{"formula": "actinium oxide Ac2O3", "sg": "P-3m1", "case": "biaxial ε_∥ = -3%, (0001) plane", "xc": "PET-OMat-S (machine-learned potential)", "strain energy [meV per atom]": 22.44, "average in-plane normal stress (+ tensile, − compressive) [GPa]": -6.646}
{"formula": "GeSb3", "sg": "R-3m", "xc": "SCAN+rVV10", "volume per atom [Å^3/atom]": 27.0}
{"formula": "Mg14Si5O24", "sg": "Pbam", "case": "biaxial ε_∥ = +2%, (001) plane", "observed": "unstrained Mg14Si5O24 (Pbam): volume = 9.72 Å³/atom (diffraction)", "xc": "PBEsol", "volume per atom [Å^3/atom]": 10.1}
{"formula": "hafnium oxide HfO", "sg": "P-62m", "case": "uniaxial strain ∥ [11-20]: -3%", "xc": "HSE12s+SOC", "computed band gap [eV]": 0.49}
{"formula": "KHCl2", "sg": "P21/m", "xc": "vdW-DF-cx", "volume per atom [Å^3/atom]": 26.2}
{"formula": "CaNi3SiGe3O12", "sg": "R-3", "xc": "LDA+U", "remark": "doubtful", "hole effective mass (harmonic mean over directions) [m_e]": 4.438}
{"formula": "MnN2Se2", "sg": "P-3m1", "case": "+1.5% biaxial strain in the (0001) plane", "xc": "rev-vdW-DF2", "electronic density of states near the Fermi level (within about 0.2 eV) [states/eV per atom]": 0.254, "spin polarization around the Fermi energy [%]": -49.08, "maximum spin magnetic moment on a single atom [μ_B]": 2.810, "strain energy [meV per atom]": 1.495, "average in-plane normal stress (+ tensile, − compressive) [GPa]": 0.718}
{"formula": "AgAuSn", "sg": "F-43m", "xc": "SevenNet-0 (machine-learned potential)", "volume per atom [Å^3/atom]": 23.4}
{"formula": "TiPd3", "sg": "Pmmn", "observed": "TiPd3 (P63/mmc): formation enthalpy = -260 kJ/mol, or -0.674 eV per atom", "xc": "PET-OMat-S (machine-learned potential)", "heat of formation [eV atom⁻¹]": -0.62}
{"formula": "In2B2PAs3", "sg": "Cm", "case": "+1.5% biaxial strain in the (010) plane, other dimensions held", "xc": "HSE03", "computed band gap [eV]": 0.27}
{"formula": "SbNO", "sg": "I212121", "xc": "PBEsol", "incompressibility [GPa]": 21}
{"formula": "SrPbHf2O6", "sg": "Imm2", "case": "-1.5% biaxial strain in the (100) plane", "xc": "HSE06", "d_max from O to its first coordination shell [Å]": 2.078, "ε_⊥ (normal to the (100) plane) [%]": 1.038}
{"formula": "lithium cadmium nitride Li4CdN2", "sg": "C2/m", "case": "biaxial ε_∥ = +2.4%, (0001) plane", "xc": "r²SCAN+D4", "computed band gap [eV]": 1.03}
{"formula": "Au2HgSiSTe3", "sg": "Cm", "xc": "SevenNet-0 (machine-learned potential)", "volume per atom [Å^3/atom]": 29.2}
{"formula": "scandium bismuth nitride Sc3BiN", "sg": "Pm-3m", "xc": "r2SCAN", "incompressibility [GPa]": 107}
{"formula": "Ti8Si2C3N", "sg": "Cm", "xc": "HSEsol", "electronic density of states near the Fermi level (within about 0.4 eV) [states/eV per atom]": 0.312}
{"formula": "cesium palladium telluride Cs2PdTe2", "sg": "Immm", "xc": "HLE17", "electron effective mass m* [m_e]": 0.74}
{"formula": "calcium gallium oxide Ca3Ga2O6", "sg": "I4/mmm", "xc": "GW (G0W0 from PBE)", "remark": "doubtful: the differences between the cells may be largely numerical noise or rounding", "computed band gap [eV]": 3.11}
{"formula": "TaMnCoAl", "sg": "F-43m", "xc": "r2SCAN", "hole effective mass (harmonic mean over directions) [m_e]": 0.673}
{"formula": "Fe4CoPdAu2", "sg": "I4/mmm", "xc": "PBEsol", "volume per atom [Å^3/atom]": 13.2}
{"formula": "Cd3BeSeTe3", "sg": "P3m1", "xc": "PET-OMat-S (machine-learned potential)", "heat of formation [eV atom⁻¹]": -0.42}
{"formula": "ordered VPdGe0.5Si0.5", "sg": "Pmc21", "xc": "PET-OMat-S (machine-learned potential)", "incompressibility [GPa]": 144}
{"formula": "Fe5Si", "sg": "P-3m1", "case": "-1% biaxial strain in the (0001) plane", "xc": "WC", "magnetic moment per atom [μB/atom]": 1.56}
{"formula": "Gd2Li2In intermetallic", "sg": "P4/mbm", "xc": "PBEsol", "heat of formation [eV atom⁻¹]": -0.15}